Calculated properties

We ran HSE on ScCr₂Ge₂ (I4/mmm) (under biaxial strain of -0.5% in the (001) plane) and found that its density of states within about 0.2 eV of the Fermi energy is 0.253 states/eV per atom, its maximum atom-resolved spin moment is 3.574 μB, its strain energy is 0.462 meV atom⁻¹ and its direction-averaged in-plane stress σ_ip (positive for tension) is -0.872 GPa.
We ran MACE-MPA-0 (machine-learned potential) on Na₆CdSn₂ (C2/m) and found that its ΔE_f is -0.18 eV per atom.
When LiNbIrAl (F4̄3m) is calculated with GGA-PBEsol, the ΔE_f is -0.65 eV per atom.
We ran PET-OMat-S (machine-learned potential) on Ba₂CdSeO₆ (Fm3̄m) and found that its bulk elastic modulus is 111 GPa.
When PtMoO₄ (Pnc2) is calculated with GGA-PBEsol, the ΔE vs. P2/c order is 39.33 meV atom⁻¹.
We ran PET-OMat-S (machine-learned potential) on BaAg₂PbSi (I4mm) and found that its C44 is 27.33 GPa, its Poisson's ratio (Voigt–Reuss–Hill average) is 0.306, its v_L (polycrystal) is 3.215 km/s, its S-wave velocity of the polycrystalline material is 1.698 km/s and its Debye temperature derived from elastic moduli is 191.2 K.
When FeCo₃Si₂ (C2/m) (C2/m ordering, 41% unlike pairs) is calculated with PBEsol+DMFT, the maximum dynamically screened moment of a d shell in the paramagnetic state is 0.758 μB, the maximum instantaneous local moment of a d shell is 1.728 μB and the mass enhancement factor is 1.868.
We ran rigid-ion Morse (force field) on Li2O (Pnma) (+3% biaxial strain in the (100) plane) and found that its strain energy is 8.231 meV atom⁻¹ and its direction-averaged in-plane stress σ_ip (positive for tension) is 5.183 GPa.
When Cs₃PoF (Pm3̄m) is calculated with r²SCAN, the C44 is 8.92 GPa, the Poisson's ratio (Voigt–Reuss–Hill average) is 0.254, the v_L (polycrystal) is 2.454 km/s, the S-wave velocity of the polycrystalline material is 1.410 km/s and the Debye temperature derived from elastic moduli is 135.0 K.
We ran GGA-PBEsol on CoRu₂Pd₃ (R32) and found that its calculated density is 11.88 g/cm3, its mean NN distance is 2.667 Å, its a is 4.633 Å, its unit cell dimension c is 13.09 Å and its ⟨d_NN⟩ (Ru site, 12-fold coordination) is 2.675 Å.
Measurements on unstrained MnAlGe (P4/nmm) find an ordered moment of 1.4 μB (powder, for Mn, neutron diffraction). When Cu2Sb-type MnAlGe (+1% strain applied along the [100] axis) is calculated with r²SCAN, the density of states within about 0.2 eV of the Fermi energy is 0.334 states/eV per atom, the spin polarization near the Fermi level is 45.23 % and the maximum atom-resolved spin moment is 2.601 μB.
We ran SCAN+rVV10 on Ba2GdSbO6 (Fm-3m) and found that its maximum atom-resolved spin moment is 6.826 μB.
We ran MACE-MPA-0 (machine-learned potential) on Y₃AgCd₂ (P3̄m1) and found that its ΔE_f is -0.35 eV per atom.
When W₂Se₃Te (P6̄m2) is calculated with r2SCAN+rVV10, the average volume per atom is 21.9 Å^3/atom.
When Sc₂RuAu (P4/mmm) is calculated with r²SCAN, the average volume per atom is 17.8 Å^3/atom.
When AgRu₇ (Fm3̄m) is calculated with RPA@r2SCAN, the ΔE_f is 0.37 eV per atom.